Computed values

Formula	Space group	Case	Theory	Remark	Result	experiment
Be2Mg4TeSe2S3	Cm	-	DFT-r2SCAN	-	electron effective mass 0.28 m₀	-
barium indate	C2/c, No. 15	neutral vacant In site (Va$_\text{In}$), 36 atoms/cell	r2SCANh	-	computed largest eigenvalue gap in the neighborhood of the Fermi level 1.376 eV; computed HOMO-LUMO energy gap ΔE$_{HL}$ 1.376 eV; total spin moment per cell 3 μB; maximum local spin moment 0.763 μB	Ba2In2O5 (Ima2): optical gap 2.94 eV (at an unstated temperature, by diffuse reflectance spectroscopy, on a polycrystal)
ordered KRhSe$_{1.5}$S$_{0.5}$	Cm, No. 8	-	DFT-HSE06	-	average distance between Se and its 3 nearest neighbours 2.505 angstrom; average distance between S and its 3 nearest neighbours 2.438 angstrom	-
Cu6ZnGa	P-6m2	Pd substituting for Cu (site 1 of 2), 1 in 18	DFT-r2SCAN	-	N(E) within ~0.4 eV of E$_F$ 0.274 states/eV per atom	-
(001) SrZnCl$_4$ surface	I4$_1$/a, No. 88	3.6 Å thick film	PET-OMAD-S (machine-learned potential)	-	surface energy σ 0.20 J/m2	-
Hf$_2$NbIr$_9$	P$\bar{3}$m1, No. 164	-	DFT-PBEsol	-	N(E) within ~0.4 eV of E$_F$ 0.581 states/eV per atom; arithmetic mean of the Voigt and Reuss shear moduli 188.1 GPa; Hill Young's modulus E$_H$ 471.8 GPa; highest Γ-point phonon frequency of the simulation cell 210.6 cm-1; ΔE$_{mix}$ vs. Pm$\bar{3}$m NbIr$_3$ and Pm$\bar{3}$m HfIr$_3$ -12.48 meV atom⁻¹; Poisson's ratio (Hill) 0.254	-
(10$\bar{1}$0) TiNb$_2$Zn$_6$ surface	P6/mmm, No. 191	18.9 Å thick film	WC	-	N(E) within ~0.2 eV of E$_F$ 0.729 states/eV per atom	-
Ti$_2$MnTe$_6$	-	2D slab	mBEEF	-	vacuum work function 5.15 eV	-
GeBi$_2$Se$_4$	R3m, No. 160	-	r2SCAN+rVV10	-	lattice parameter a 4.072 angstrom; unit-cell parameter c 39.93 angstrom; ρ$_{calc}$ 7.007 g cm⁻³; mean NN distance 2.818 angstrom; mean interlayer spacing ⟨d⟩ 13.31 angstrom	-
Ru$_3$Co	P$\bar{6}$m2, No. 187	neutral interstitial C atom (C$_\text{i}$), 36 atoms/cell	DFT-PBEsol	-	N(E) within ~0.4 eV of E$_F$ 0.936 states/eV per atom; spin polarization near the Fermi level -2.73 %; maximum local spin moment 1.282 μB	-
LaAuAl	Imm2	(100) surface, 6.9 Å film	PET-MAD-S 1.6 (machine-learned potential)	-	surface energy σ 1.30 J/m2	-
TiNb2Sn	F-43m	-	MACE-MPA-0 (machine-learned potential)	-	mean atomic volume 18.1 A^3/atom	-
MgAgBi	-	(110) film, about 12 Å thick, with Hg for the outermost Ag	optB88-vdW	-	N(E) within ~0.2 eV of E$_F$ 0.432 states/eV per atom	-
Ti$_2$MoRu	P4/mmm, No. 123	neutral interstitial C atom (C$_\text{i}$), 32 atoms/cell	r2SCAN+D3(BJ)-ATM+SOC	-	N(E) within ~0.4 eV of E$_F$ 0.718 states/eV per atom	-
ordered TiIrSi$_{0.75}$Ge$_{0.25}$	Pm, No. 6	-	DFT-HSE06	-	computed electronic band gap 0.00 eV	-
Ba$_4$GeP	Fddd, No. 70	neutral vacant P site (Va$_\text{P}$), 24 atoms per supercell, pure elements as reference	DFT-HSE06	doubtful: it includes the strain energy of another functional's geometry	energy of formation 3.46 eV	-
Ga8P6AsSb	Amm2	-	SCAN+rVV10	doubtful: it includes the strain energy of another functional's geometry	E$_f$ -0.36 eV/atom	-
(110) LaNiBi surface	F$\bar{4}$3m, No. 216	4.7 Å thick film	rMS-RPBEl	-	valence band maximum below the vacuum level 3.08 eV	-
AgS2	Fmmm	Hg substituting for Ag, 1 in 10	MS1	-	N(E) within ~0.4 eV of E$_F$ 0.168 states/eV per atom	-
U3Si	I4/mcm	(101) surface, 4.8 Å film	r2SCAN+SOC	-	vacuum work function 3.65 eV	-
HfWTi$_2$O$_8$	P$\bar{4}$m2, No. 115	-	HISS	-	N(E) within ~0.4 eV of E$_F$ 0.128 states/eV per atom	-
CaMg$_6$Cu$_6$	P6/mmm, No. 191	neutral vacant Mg site (Va$_\text{Mg}$) (12-fold site), 39 atoms/cell	DFT-HSE06	-	N(E) within ~0.4 eV of E$_F$ 0.331 states/eV per atom	-
Ca$_2$ZnNSb	P4/mmm, No. 123	-	DFT-r2SCAN	-	N(E) within ~0.4 eV of E$_F$ 0.106 states/eV per atom	-
Ca2CdAsSb	Cmc21	(100) surface, 6.6 Å film	DFT-HSE06	-	surface energy σ 0.80 J/m2	-
Re2STe3	P-1	sheet, 2 layers	rVV10	-	electron affinity (EA) 4.19 eV	-
ordered ZrIBr$_{0.25}$Cl$_{0.75}$	P1, No. 1	-	HSE06+D3(BJ)	-	mean atomic volume 26.8 A^3/atom	-
Ir$_4$Ni$_4$Pd	I4/mmm, No. 139	-	PET-OMat-S (machine-learned potential)	-	C44 136.8 GPa; highest Γ-point phonon frequency of the simulation cell 230.0 cm-1; ΔE$_{mix}$ vs. I4/mmm Ir$_4$Ni$_5$ and I4/mmm Ir$_4$Pd$_5$ 38.49 meV atom⁻¹; Poisson's ratio (Hill) 0.302; longitudinal sound velocity v$_l$ (polycrystalline) 4.997 km/s; polycrystalline transverse sound velocity 2.661 km/s	-
FeCoSn4	I422	(100) surface, 6.3 Å film	DFT-PBEsol	-	surface energy σ 0.93 J/m2	-
Sc$_4$CSe$_3$	Cmmm, No. 65	neutral Se self-interstitial (Se$_\text{i}$), 32 atoms/cell	DFT-r2SCAN	-	N(E) within ~0.4 eV of E$_F$ 0.336 states/eV per atom	-
Y$_4$PtCu$_3$	Pmm2, No. 25	-	DFT-r2SCAN	-	mean atomic volume 21.7 A^3/atom	-
layered hexagonal MgMoN$_2$	-	vanadium-for-Mg substitution, on 1 of 8 sublattice sites	DFT-HSE06	-	computed largest eigenvalue gap in the neighborhood of the Fermi level 1.136 eV; computed HOMO-LUMO energy gap ΔE$_{HL}$ 1.136 eV; total spin moment per cell 3 μB; maximum local spin moment 2.284 μB	-
HfRu$_2$In	P4/mmm, No. 123	-	AM05	-	N(E) within ~0.4 eV of E$_F$ 0.712 states/eV per atom	-